At the HSE06 hybrid DFT level, Ba4Ce2In2O11 (space group Pm) shows a computed Eg of 3.67 eV.
At the HSE06 hybrid DFT level, Lu2O4 (space group C2/m) shows a computed Eg of 5.93 eV.
According to HSE06 hybrid DFT, CuZn2GaS4 (copper zinc gallium sulfide) (space group I-42m) has a computed Eg of 2.64 eV.
At the HSE06+D3 level, ordered InSb0.5As0.5 (space group I-42d) shows a computed Eg of 0.54 eV. Experimentally, InSb0.5As0.5 (alloy, zinc blende, F-43m) has a band gap of 0.11 eV (film, 5 K, magneto-infrared transmission).
At the DD-r2SCANH with spin-orbit coupling level, La2Bi4O9 (lanthanum bismuth oxide) (space group C2) shows a computed Eg of 2.94 eV.
According to evGW0, KInSe2 (space group I-42d) has a computed Eg of 2.94 eV. Experimentally, KInSe2 (C2/c) has a band gap of 2.71 eV (film, UV/visible spectroscopy).
According to HSE06+D3, SiTeS (space group P21/c) has a computed Eg of 2.50 eV.
At the HSE06 hybrid DFT level, Cs3ErO3 (space group C2/m) (remark: 4f levels left out) shows a computed Eg of 3.72 eV.
According to DD-RSH-CAM with spin-orbit coupling, chalcopyrite GaAgS2 (space group I-42d) has a computed Eg of 2.78 eV. Experiment gives GaAgS2 (I-42d) a band gap of 2.73 eV (direct).
According to r2SCAN meta-GGA, intermetallic Ta7Cr6 (space group R-3m) has a computed Eg of 0.00 eV.
According to DD-r2SCANH with spin-orbit coupling, ZrSn2Se4 (zirconium tin selenide) (space group Pbam) has a computed Eg of 1.12 eV.
According to GW (G₀W₀@r2SCAN), NaYS2 (space group R-3m) (start: r²SCAN) has a computed Eg of 3.98 eV. As measured, NaYS2 (R-3m) has a band gap of 4.01 eV (doped, band edge in photoluminescence excitation).
At the HSE06 hybrid DFT level, LuCuW2O8 (lutetium copper tungsten oxide) (space group P2/c) shows a computed Eg of 2.01 eV.
According to HSE06 hybrid DFT, ordered AgIn0.5Al0.5Se2 (space group I-4) has a computed Eg of 1.60 eV.
At the r2SCAN0 level, Tl3F5 (thallium fluoride) (space group Pnma) shows a computed Eg of 4.37 eV.
At the HSE06 hybrid DFT level, Ca4CdS5 (calcium cadmium sulfide) (space group R3m) shows a computed Eg of 3.04 eV.
At the r2SCAN meta-GGA level, Fe6ZnInN2 (space group R-3m) shows a computed Eg of 0.00 eV.
According to HSE06 hybrid DFT, Na3BS3 (space group C2/c) has a computed Eg of 3.64 eV.
According to r2SCAN meta-GGA, Ho2S (holmium sulfide) (space group Pnma) (remark: 4f levels left out) has a computed Eg of 0.00 eV.
According to r2SCAN meta-GGA, Ba2In7Ge (barium indium germanide) (space group P-4m2) has a computed Eg of 0.00 eV.
According to an optimally tuned hybrid with spin-orbit coupling, ordered Mg0.5Zn0.5S (space group P-4m2) has a computed Eg of 4.75 eV.
According to HSE06 hybrid DFT, forsterite (Mg2SiO4) (space group Pnma) has a computed Eg of 6.73 eV. As measured, it has a band gap of 8.7 eV (forsterite, 300 K, normal-incidence specular reflectance).
According to r2SCAN+rVV10, Bi4As3Se (space group Pm) has a computed Eg of 0.00 eV.
At the HSE06+D3 level, In2BiAs (space group I-42d) shows a computed Eg of 0.00 eV.